DFT results

Calculations on Fe3ZrN4 [Pm-3m] with r2SCAN meta-GGA yield a volume of 10 A^3/atom.

Calculations on Na2InSbS4 [R-3m] with r2SCAN meta-GGA yield a volume of 22 A^3/atom.

Calculations on cubic HfRe2 [#227] with r2SCAN meta-GGA yield a volume of 17 A^3/atom.

Calculations on rhombohedral Al3VO6 [#148] with GGA-PBE yield a volume of 9 A^3/atom.

With r2SCAN meta-GGA, we obtain for fluorite-type GdH2 a volume of 12 A^3/atom. In experiments on GdH2 (Fm-3m), the volume is 12.43 Å³/atom (diffraction).

Calculations on rhombohedral LiCaF3 [#161] with r²SCAN+rVV10 yield a volume of 11 A^3/atom.

Calculations on rhombohedral KZn2(BO3)Br2 [#155] with r2SCAN meta-GGA yield a volume of 22 A^3/atom.

Calculations on monoclinic RbNiSnO4 [#12] with r2SCAN meta-GGA yield a volume of 15 A^3/atom.

Calculations on cubic ZrBe2 [#227] with GGA-PBE yield a volume of 13 A^3/atom.

With GGA-PBEsol, we obtain for tetragonal NdCuGa3 [#107] a volume of 18 A^3/atom. In the lab, it shows a volume of 18.29 Å³/atom (200 K, diffraction).

Calculations on tetragonal BaCaMo2O8 [#82] with HSE06 hybrid DFT yield a volume of 15 A^3/atom.

With r2SCAN meta-GGA, we obtain for Mn [Im-3m] a volume of 15 A^3/atom. As measured, Mn (I-43m) has a volume of 12.21 Å³/atom (298 K, diffraction).

With r2SCAN meta-GGA, we obtain for tetragonal BaLaNiO4 [#123] a volume of 14 A^3/atom.

With r2SCAN meta-GGA, we obtain for monoclinic Ag2ZnFeO4 [#10] a volume of 12 A^3/atom.

Calculations on monoclinic HgAu2Se2 [#12] with r²SCAN+rVV10 yield a volume of 25 A^3/atom.

With r²SCAN+U, we obtain for orthorhombic Ba4MnO5 [#63] a volume of 19 A^3/atom.